First-principles data

| compound | space group | system | theory | remark | calculated band gap [eV] | measured |
|---|---|---|---|---|---|---|
| Zn2Cu5 | C2/m | - | LDA | - | 0.0 | - |
| AlBN2 | Cm | - | HSE06@PBE | - | 3.7 | - |
| La2Co3 | Cmce | (110) surface, 4.3 Å film | r2SCAN | - | 0.0 | - |
| NbTaTi2Si4 | Pmm2 | - | PBE | - | 0.0 | - |
| GaInSe2 | Cm | - | HSE06@PBE | - | 1.1 | - |
| IrMoO5 | Amm2 | (110) surface, 4.1 Å film | PBE | - | 0.0 | - |
| wurtzite MgTe | P63mc | (10-10) surface, slab thickness = 16.0 Å | HSE06@PBE | - | 3.2 | bulk MgTe (β, wurtzite, P63mc): band gap 3.49 eV (direct) |
| Ru4Nb3Ta | - | (010)-oriented slab, ca. 12 Å thick, in the ordered crystal's own setting | PBE | - | 0.0 | - |
| Ni2LaSi | R-3m | - | LDA | - | 0.0 | - |
| InBiAsSb | R3m | (11-20) surface, slab thickness = 6.2 Å | PBE | - | 0.0 | - |
| rhombohedral Bi2Te3 | R-3m | - | rev-vdW-DF2 | - | 0.3 | band gap 0.17 eV (rhombohedral tetradymite) |
| GaRu3 | P63/mmc | (0001) surface, slab thickness = 4.4 Å | RPBE | - | 0.0 | - |
| Ca2NH | P-3m1 | (11-20) surface, slab thickness = 3.5 Å | HSE06 | - | 0.8 | - |
| ThCr2Si2-type Ru2BaAs2 | - | (101) surface, slab thickness = 7.9 Å | PBEsol | - | 0.0 | bulk Ru2BaAs2 (I4/mmm): band gap 0 eV (metallic, no gap) |
| Ge4BiSb3Te10 | Pm | - | HSE06@PBE | doubtful: the k-points may have missed a band edge, or a crossing of bands | 0.7 | - |
| MoTaN2 | P-3m1 | (10-10) surface, slab thickness = 7.5 Å | WC | - | 0.0 | - |
| ScBaO2I | Cmcm | (100) surface, slab thickness = 12.1 Å | r2SCAN+D3(BJ)-ATM | - | 2.1 | - |
| SnSiO4 | Cmmm | (010) surface, 6.4 Å film | PBE | - | 1.6 | - |
| Al4GeO8 | C2/m | (001) surface, slab thickness = 15.1 Å | r2SCAN | - | 2.8 | - |
| TiHfSi2 | P21/m | (110) surface, slab thickness = 6.0 Å | PBE | - | 0.0 | - |
| tetragonal ZrO2 | - | (100) surface, slab thickness = 8.9 Å | PBE | - | 3.1 | bulk ZrO2 (tetragonal, P42/nmc): band gap 5.8 eV |
| CuPt-ordered GaAlAs2 | R3m | (11-20) surface, 8.1 Å film | HSE06 | - | 1.8 | - |
| ZrHfN2 | Pmmn | (100) surface, slab thickness = 6.3 Å | r2SCAN | - | 0.0 | - |
| Al2Ga3P4As | Cm | (010) surface, slab thickness = 7.8 Å | PBE | - | 1.2 | - |
| InS | P63/mmc | - | PBEsol+D3 | - | 0.7 | InS (Pnnm): band gap 1.9 eV (single crystal, 300 K, optical measurements) |
| Te2Se | C2 | - | r2SCAN+D3(BJ) | - | 0.5 | - |
| BiSbSeTe2 | R3m | - | GLLB-SC | - | 0.2 | - |
| Ti2PbBaO6 | I4mm | - | HSE06 | - | 3.2 | - |
| GaIn2PAs2 | Cm | (010) surface, slab thickness = 8.3 Å | revTPSS | - | 1.2 | - |
| NiCo2Si6 | Immm | (100) surface, slab thickness = 7.6 Å | LDA | - | 0.0 | - |
| SnSiC2 | R3m | (11-20) surface, slab thickness = 8.3 Å | PBEsol | doubtful: the gap is so narrow that the bands may be crossed or inverted | 0.1 | - |
| MgZnO2 | R3m | (11-20) surface, 6.5 Å film | r2SCAN | - | 2.5 | Mg0.5Zn0.5O (alloy): band gap 4.5 eV (film, metastable solid solution) |